DFT results

## tungsten ruthenium cobalt silicide (WRu3CoSi5) in No. 99, +2.4% biaxial strain parallel to (001)
PBEsol results
atomic volume: 12.7 Å³/atom

## Fe10CoPd intermetallic in No. 12, uniaxially strained by +1% along [010]
PBEsol results
atomic volume: 11.5 Å³/atom

## CrAu3 intermetallic in No. 221, parallel spin configuration
r²SCAN results
atomic volume: 17.1 Å³/atom

## ordered GaTeCl0.5Br0.5 in No. 8
rVV10 results
atomic volume: 32.1 Å³/atom

## MnCoAl2 in P4/mmm
HSE06 results
remark: doubtful
atomic volume: 13.5 Å³/atom

## Hg3SeTe2 in No. 119, at p = 2 GPa
PET-OMat-S (machine-learned potential) results
atomic volume: 33.2 Å³/atom

## Hg6S5Te in No. 5
r²SCAN results
atomic volume: 27.4 Å³/atom

## NbO2 in I41/amd, -1.5% biaxial strain in the (001) plane
MACE-MPA-0 (machine-learned potential) results
atomic volume: 12.7 Å³/atom
experiment: unstrained NbO2 (I41/a): volume = 11.72 Å³/atom (diffraction)

## CTe2 in No. 136, at p = 1 GPa
r2SCAN+D3(BJ) results
atomic volume: 32.9 Å³/atom

## Ti2GaN MAX phase, uniaxially strained by +2.25% along [0001]
HSE06 results
atomic volume: 12.9 Å³/atom

## CoPt2Ni5 intermetallic in No. 139, uniaxially strained by +1.5% along [001]
r²SCAN results
atomic volume: 12.0 Å³/atom

## SiF4 in No. 15
HSE06+D3 results
atomic volume: 15.1 Å³/atom
experiment: SiF4 (I-43m): volume = 15.83 Å³/atom (diffraction)

## V2Ni5Pd5 intermetallic in No. 47
PET-OMat-S (machine-learned potential) results
atomic volume: 13.0 Å³/atom

## calcium iron niobium oxide (Ca3FeNb2O9) in No. 164
r²SCAN results
atomic volume: 12.4 Å³/atom

## MnCuPt6 intermetallic in No. 139
PBEsol results
atomic volume: 14.3 Å³/atom

## magnesium lanthanum cobalt carbide (MgLa2CoC) in No. 123, at p = 4 GPa
HSE06 results
atomic volume: 20.7 Å³/atom